- kappa-aluminum(III) oxide, +1% biaxial strain in the (001) plane: DFT-r2SCAN V/N 9.1 Å³ per atom [lab value: unstrained Al2O3 (Pna21): volume = 9.03 Å³/atom (diffraction)]
- molybdenum triselenide (space group Pm3̄m): DFT-PBE V/N 30.2 Å³ per atom
- CoNi₂Si₆ (cobalt nickel silicide) (space group I4/mmm), -1% uniaxial strain along [100]: DFT-PBE V/N 13.1 Å³ per atom
- intermetallic TaNbCo₆ (space group P4/mmm), +2.4% biaxial strain in the (100) plane: DFT (LDA) V/N 11.5 Å³ per atom
- zinc telluride, +0.8% biaxial strain in the (001) plane: DFT-r2SCAN V/N 28.8 Å³ per atom [lab value: unstrained ZnTe (F-43m): volume = 28.22 Å³/atom (diffraction)]
- CdZnSSe (space group P3m1): PET-OMat-S (machine-learned potential) V/N 24.9 Å³ per atom
- Sn2Si3 (space group Imm2), -1% biaxial strain in the (100) plane: DFT (LDA) V/N 24.7 Å³ per atom
- Al₂PAs (space group P3m1), +1.5% uniaxial strain along [11-20]: DFT-r2SCAN V/N 21.9 Å³ per atom
- Ag3Sb (space group Pmm2), -0.8% uniaxial strain along [100]: DFT-PBEsol V/N 18.8 Å³ per atom [lab value: unstrained Ag3Sb (Pmm2): volume = 18.69 Å³/atom (diffraction)]
- BaCd₂P₂ (barium cadmium phosphide) (space group P3̄m1), -2.4% biaxial strain in the (0001) plane: PBE+D3(BJ) V/N 24.6 Å³ per atom
- ZnCd₃Se₄ (zinc cadmium selenide) (space group P4̄3m): MACE-MPA-0 (machine-learned potential) V/N 28.5 Å³ per atom
- Heusler LiPd₂Ge (space group Fm3̄m): rev-vdW-DF2 V/N 14.1 Å³ per atom